First-principles data

Crystal & Symmetry & Case & Method & Remark & Result & expt. \\
\hline
diamond cubic Si & - & (111)-oriented surface, H-terminated 18.9 Å slab & r²SCAN & doubtful: it includes the strain energy of another functional's geometry & surface formation energy with respect to the bulk and H$_2$ molecules 0.129 J m-2 & - \\
HfSiO4 & Cmmm & (010) surface, 9.8 Å film & r²SCAN & - & electron affinity 5.38 eV & - \\
WMoS$_4$ & P$\bar{6}$m2, hexagonal & Nb$_\text{W}$, substitution level 1/4 & LDA & doubtful: it includes the strain energy of another functional's geometry & substitution energy E$_{sub}$ -0.62 eV & - \\
rock-salt SrO & Fm$\bar{3}$m, cubic & (001)-oriented surface, 12.8 Å thick layer & HSE06@PBE & - & calculated band-gap energy 3.84 eV & bulk SrO (Fm-3m): band gap 5.7 eV \\
Ru$_2$Rh & C2/m, monoclinic & (001)-oriented surface, 18.4 Å thick layer & BLYP & - & calculated band-gap energy 0.00 eV & - \\
CaMg$_2$Bi$_2$ & P$\bar{3}$m1, trigonal & (0001)-oriented surface, 22.8 Å thick layer & SCAN & - & electron affinity 3.01 eV & - \\
alpha-quartz SiO$_2$ & - & (0001)-oriented surface, 9.2 Å thick layer & PBE+D3(BJ) & doubtful: it includes the strain energy of another functional's geometry & surface energy 2.34 J m-2 & SiO2 (quartz, P3121): mean surface energy 0.78 J/m² (powder) \\
MnP-type PtGe & Pnma, orthorhombic & - & PBE & - & D(E) averaged from about 0.4 eV below to about 0.4 eV above E$_F$ 0.264 states/eV per atom & - \\
Hg4ZnTe5 & I-4m2 & (100) surface, 7.0 Å film & PBE & - & electron affinity 4.20 eV & - \\
TiP & P6$_3$/mmc, hexagonal & H$_\text{i}^{0}$, 32 atoms per supercell & PBEsol & - & maximum host-atom displacement Δr$_{max}$ 0.166 angstrom & - \\
Mg$_5$CdO$_6$ & C2/m, monoclinic & (100)-oriented surface, 13.9 Å thick layer & r²SCAN & - & ionization potential (IP) 4.58 eV & - \\
Al$_2$NP & P3m1, trigonal & (11$\bar{2}$0)-oriented surface, 5.2 Å thick layer & PBE & - & electron affinity 3.92 eV & - \\
MgZnO2 & P4/mmm & N substituting for O (next to 4 Mg and 2 Zn), 1 in 16 & r²SCAN & doubtful & substitution energy E$_{sub}$ 5.41 eV & - \\
δ-GaSe & P6$_3$mc, hexagonal & - & LDA & - & CBM effective mass 0.10 m0 & GaSe (phase not stated): electron mass 1.6 m_e (along c) \\
Na$_4$H$_3$F & P4/mmm, tetragonal & (110)-oriented surface, 7.1 Å thick layer & PBEsol+D3(BJ) & - & ionization potential (IP) 4.23 eV & - \\
KMg$_3$ZnAsO$_3$ & Amm2, orthorhombic & - & LDA & doubtful: it includes the strain energy of another functional's geometry & ΔH$_{mix}$ relative to KZn$_4$AsO$_3$ (P$\bar{6}$m2) and KMg$_4$AsO$_3$ (P$\bar{6}$m2) -23.63 meV per atom & - \\
Mg$_3$ZnS$_3$O & Amm2, orthorhombic & V$_\text{Mg}^{0}$ (next to 2 O), 32 atoms per supercell & r²SCAN & doubtful & total magnetization of the cell 0.471 μB; maximum atom-resolved spin moment 0.063 μB & - \\
CsCl-type ScAl & - & - & PET-OMat-S (machine-learned potential) & - & Hill shear modulus 39.23 GPa; Young's modulus (Voigt–Reuss–Hill average) 100.5 GPa; C$_{11}$ 89.19 GPa; C$_{12}$ 70.32 GPa; C$_{44}$ 90.49 GPa; VRH Poisson's ratio 0.281 & - \\
TiIrO$_4$ & Cmmm, orthorhombic & (100)-oriented surface, 12.8 Å thick layer & PBE & - & D(E) averaged from about 0.2 eV below to about 0.2 eV above E$_F$ 0.475 states/eV per atom & - \\
Al$_3$GaAs$_3$Sb & Pm, monoclinic & - & r²SCAN & doubtful & CBM effective mass 0.18 m0 & - \\
In$_2$GaAlP$_4$ & P3m1, trigonal & (11$\bar{2}$0)-oriented surface, 8.1 Å thick layer & PBE & - & surface energy 0.54 J m-2 & - \\
In$_3$GaAl$_2$P$_6$ & P$\bar{4}$m2, tetragonal & Al$_\text{i}^{0}$, 24 atoms per supercell & PBE & - & maximum host-atom displacement Δr$_{max}$ 0.444 angstrom & - \\
ZnIn2S4 & I-4 & Sn substituting for In (site 1 of 2), 10% Sn & r²SCAN & - & lattice parameter a 5.520 angstrom; length of lattice vector c 11.21 angstrom; mean dopant–neighbour distance over the 4 closest atoms 2.588 angstrom; relative variation of the volume per atom 0.956 % & - \\
GaAlO$_3$ & R32, rhombohedral & - & PBEsol & - & lattice parameter a 4.891 angstrom; length of lattice vector c 13.23 angstrom & - \\